| Compound | Space group | System | Functional | Remark | Calculated bandgap energy [eV] | expt. |
|---|---|---|---|---|---|---|
| SSeZn2 | P3m1 | - | DFT-r2SCAN | - | 2.03 | - |
| O6PbSrTi2 | Imm2 | - | DFT-HSE06 | doubtful: the step to a band edge, which was taken from another method's bands, may not hold here | 3.60 | Pb0.5Sr0.5TiO3 (alloy): optical gap 3.55 eV (film) |
| AsBrCd2 | R3m | in the Cd2AsI lattice | rVV10 | - | 0.00 | - |
| SnSSe | - | sheet | HSE06@PBE | - | 1.63 | - |
| scandium aluminate (ScAlO3) | R3c | - | DFT-r2SCAN | - | 5.34 | - |
| Cd2S2SeZn | P3m1 | - | DFT-HSE06 | - | 1.61 | - |
| lead bromide (PbBr2) | Cmce | biaxial ε_∥ = +0.5%, (001) plane | DFT-HSE06 | - | 3.39 | unstrained PbBr2 (Pnma): band gap 4.23 eV (from exciton spectrum) |
| Al3SbAs2 | P3m1 | on the lattice of Ga3SbAs2 | PBE0 | - | 1.95 | - |
| As2Ga2InSb | P3m1 | biaxial ε_∥ = +4.5%, (0001) plane | DFT-PBEsol | - | 0.00 | - |
| AlAs6B5 | P-62m | - | HSE03 | - | 0.73 | - |
| AuCuO2Rb2 | C2/m | in the Cs2AuCuO2 lattice | B3LYP | - | 2.51 | - |
| cristobalite-type germanium dioxide | P41212 | - | HSE06@PBE | - | 5.30 | GeO2 (rutile, P42/mnm): band gap 4.68 eV (10 K, optical absorption) |
| CaH2O2 | - | ultrathin sheet, biaxially strained in plane by -1.5% | DFT-PBE | - | 3.69 | - |
| CuBr2 | C2/m | +1.6% biaxial strain in the (001) plane, other dimensions held | DFT (LDA) | - | 0.00 | - |
| tetragonal strontium stannate | - | uniaxial [001] strain of +0.75% | DFT-PBEsol | - | 1.81 | unstrained SrSnO3 (Pnma): band gap 4.16 eV |
| sodium manganese trifluoride (NaMnF3) | Pm-3m | - | HSEsol | - | 3.61 | - |